## Sn$_4$S$_3$Se$_5$ (space group Pm), 2D sheet, 2 layers
PBE+D3(BJ) results
hole conductivity effective mass (directional harmonic mean): 0.319 mₑ

## CdSiS$_3$ (space group P3m1), 2D sheet, 1 layer
LDA results
remark: doubtful
work function Φ: 5.13 eV

## ZnO (space group P42/mnm), (100) surface, 5.6 Å film
PBE0@PBE results
CBM depth below vacuum: 3.20 eV
experiment: ZnO (P63mc): electron affinity = 4.35 eV (approximate)

## Hf3CoRu2B3 (space group Amm2)
GGA-PBEsol results
mean bond length at the Co site for 12-fold coordination: 2.570 Å

## orthorhombic WTe$_2$, 2D sheet, 2 layers
GGA-PBE results
work function Φ: 4.36 eV
experiment: WTe2 (Pmn21): work function = 4.9 eV ((001) face, laser ARPES)

## α-quartz GeO$_2$
MACE-MPA-0+D3(BJ) (machine-learned potential) results
E$_f$: -1.83 eV atom⁻¹
experiment: formation enthalpy = -550 kJ/mol (298 K, thermochemical tables)

## cubic Ag2O (space group Pn-3m), (111) surface, 10.9 Å film
HSEsol results
VBM depth below vacuum: 5.81 eV

## alpha-SnSe (space group Pnma), sheet, 1 layer
LDA results
remark: doubtful
electron effective mass m*: 0.12 mₑ